DFT results

Task: estimate the DFT (LDA) result for wurtzite ZnTe in P63mc.
Answer: atomic volume 27.1 A^3/atom
In experiments on it, the volume is 27.59 Å³/atom (diffraction).

Q: What does DFT-PBEsol give for Ti3PtSi4 in Pm (uniaxial strain ε = -3% along [001])?
A: The atomic volume is 14.4 A^3/atom.

Q: What does DFT-PBE give for Fe5Co2PdNi2 in P4/mmm (uniaxial strain ε = +0.75% along [001])?
A: The atomic volume is 12.0 A^3/atom.

Task: estimate the PET-OMat-S (machine-learned potential) result for Zn2SSe in P3m1.
Answer: atomic volume 21.9 A^3/atom

Task: estimate the DFT-PBEsol result for MnFe3 in R-3m (under biaxial strain of +1% in the (11-20) plane).
Answer: atomic volume 11.0 A^3/atom

Task: estimate the DFT-PBE result for CoNiGeSi in Pmn21 (uniaxial strain ε = +1.2% along [010]).
Answer: atomic volume 12.8 A^3/atom

Task: estimate the DFT-PBEsol result for Ag3In in I4/mmm (under 6 GPa).
Answer: atomic volume 16.8 A^3/atom
Measurements on Ag3In (Pm-3m) at ambient pressure find a volume of 17.79 Å³/atom (diffraction).

Q: What does DFT-PBEsol give for Ni3Sn2Bi2 in Cm (uniaxial strain ε = +2% along [100])?
A: The atomic volume is 19.1 A^3/atom.

Task: estimate the DFT-PBE result for rutile hafnium oxide in P42/mnm.
Answer: atomic volume 12.5 A^3/atom
Experimentally, HfO2 (P21/c) has a volume of 11.53 Å³/atom (diffraction).

Q: What does MACE-MPA-0 (machine-learned potential) give for TaNbN2 in Pc?
A: The atomic volume is 10.9 A^3/atom.

Task: estimate the PBE+U result for RbCoRhF6 in Imma.
Answer: atomic volume 16.0 A^3/atom

Task: estimate the DFT-PBEsol result for Pd4GeSi3 in R3.
Answer: atomic volume 14.4 A^3/atom

Task: estimate the DFT-r2SCAN result for Al4NPSb2 in R3m.
Answer: atomic volume 22.0 A^3/atom

Task: estimate the MACE-MPA-0 (machine-learned potential) result for Nb3CP2 in P-3m1.
Answer: atomic volume 14.6 A^3/atom

Q: What does GFN1-xTB (tight binding) give for Bi3Te2Se in P3m1 (under biaxial strain of -0.8% in the (0001) plane)?
A: The atomic volume is 29.4 A^3/atom.

Q: What does PBE+D3(BJ) give for SnWS2Se2 in P3m1?
A: The atomic volume is 20.8 A^3/atom.